Calculated properties

* ferroelectric orthorhombic HfO2(100) slab, 10.4 Å thick film: rVV10 E_vac − E_CBM 3.29 eV; vs expt.: HfO2 (phase not stated): electron affinity = 2.7 eV
* monoclinic YSc3InN5 (Cm), neutral missing Sc atom (v_Sc) (site 2 of 3), supercell size: 30 atoms: PBEsol calculated largest energy gap near the Fermi level 1.281 eV, calculated energy gap between occupied and unoccupied states 0.000 eV
* rhombohedral Li3AgPCl(11-20) slab (R3m), 7.1 Å thick film: PBEsol E_vac − E_CBM 2.65 eV
* TiNi2Al (Fm-3m), (110) surface, 8.3 Å film: PBE surface energy σ 1.82 J m-2
* C49 TiSi2(001) slab, 9.0 Å thick film: LDA surface energy σ 1.97 J m-2
* TaNbCN (Cm), (010) surface, 4.5 Å film: LDA near-Fermi-level density of states (DOS, window half-width ≈ 0.2 eV) 0.687 states/eV per atom
* monoclinic Sr2MgB2S6 (C2/m): PBEsol a-axis length 10.97 Å, b 6.310 Å, lattice parameter c 7.375 Å
* monoclinic ordered SnS1.5Se0.5 (Cm): rev-vdW-DF2 volume per atom 23.9 A^3/atom
* rhombohedral AgGaNBr(11-20) slab (R3m), 5.0 Å thick film: r2SCAN E_vac − E_CBM 4.74 eV
* Pb2SSe (P4/nmm), (100) surface, 8.5 Å film: r2SCAN E_vac − E_CBM 3.26 eV
* trigonal NbSi3C4 (P3m1): vdW-DF-C09 near-Fermi-level density of states (DOS, window half-width ≈ 0.4 eV) 0.309 states/eV per atom
* orthorhombic NiSi (Pmmn), neutral C interstitial (C_i), nickel-rich, 32 atoms/cell: PBEsol formation energy 3.65 eV
* rhombohedral ordered Si0.5Ge0.125Sn0.375 (R3m): PBEsol heat of formation 0.14 eV per atom
* rhombohedral ordered In0.75Ga0.25P (R3m), Si substituting for Ga (Si_Ga), 1/4 substitution: PBE substitutional energy 1.19 eV
* rutile TiO2(100) slab, 4.6 Å thick film: RPBE IP 7.84 eV; vs expt.: TiO2 (P42/mnm): ionisation energy = 7.36 eV (single crystal, (001) face, photoelectron spectroscopy)
* orthorhombic TiVO4 (Cmmm), neutral missing vanadium atom (Va_V), 24-atom supercell, referenced to the pure elements: r2SCAN (remark: doubtful: it includes the strain energy of another functional's geometry) formation energy 7.89 eV